Simulation summary

| crystal | space group | case | functional | remark | result | experiment |
|---|---|---|---|---|---|---|
| rhombohedral K2LiAs | R3m | - | hybrid DFT (HSE06) | - | formation energy per atom -0.45 eV atom⁻¹ | - |
| tetragonal SrLa2Te2F4 | I4/mmm | - | HISS | - | volume per atom 21.1 A^3/atom | - |
| rhombohedral Cd3ZnSe4 | R3m | - | DFT-PBEsol | - | volume per atom 26.6 A^3/atom | - |
| Pt | - | ε_[001] = +1%, uniaxial | DFT-PBEsol | - | volume per atom 15.1 A^3/atom | unstrained Pt (Fm-3m): volume 15.09 Å³/atom (diffraction) |
| monoclinic TaMnS4 | P2/m | - | rVV10 | - | magnetic moment 0.36 μB/atom | - |
| rhombohedral Sb3Ga2N4As | R3m | - | r2SCAN+SOC | - | volume per atom 19.2 A^3/atom | - |
| TiPtSi | F-43m | - | DFT (r2SCAN) | - | ρ 8.900 g/cc; mean nearest-neighbor separation 2.542 Å; lattice parameter along the a axis 5.870 Å; shortest Pt nearest-neighbor distance 2.542 Å | - |
| TiV3C2 | P3m1 | on the lattice of TiTa3C2 | DFT (LDA) | - | magnetic moment 0.00 μB/atom | - |
| rhombohedral GeSi6C | R3m | - | hybrid DFT (HSE06) | - | electronic density of states near the Fermi level (within about 0.2 eV) 0.022 states/eV per atom | - |
| tetragonal SrCaO2 | P4/mmm | - | DFT (r2SCAN) | - | volume per atom 15.6 A^3/atom | - |
| MoPt | P-6m2 | on the lattice of MoRu | PET-MAD-S 1.6 (machine-learned potential) | - | frequency of the lowest Γ-point optical mode (negative values denote imaginary frequencies) 169.3 cm^-1 | - |
| Na2AcYS4 | P2/m | - | r2SCAN+D3(BJ) | - | formation energy per atom -2.19 eV atom⁻¹ | - |
| orthorhombic Co6Zn3Si2Ge | Cmmm | (001)-plane biaxial strain: -2% | SevenNet-0 (machine-learned potential) | without LO-TO splitting | highest-frequency Γ mode without LO–TO splitting 375 cm^-1 | - |
| orthorhombic Al3VO4Cl4 | Fmm2 | - | r2SCAN0 | - | magnetic moment 0.17 μB/atom | - |
| rhombohedral CdMg3O4 | R-3m | - | DFT (r2SCAN) | - | Hill-averaged shear modulus GH 98.62 GPa; Young's modulus (Voigt–Reuss–Hill average) 245.3 GPa; elastic modulus C11 296.4 GPa; elastic modulus C12 89.67 GPa; elastic modulus C13 82.72 GPa | - |
| monoclinic Sr5MgS6 | C2/m | ε_[010] = +2.4%, uniaxial | DFT (r2SCAN) | - | frequency of the lowest Γ-point optical mode (negative values denote imaginary frequencies) 67.26 cm^-1 | - |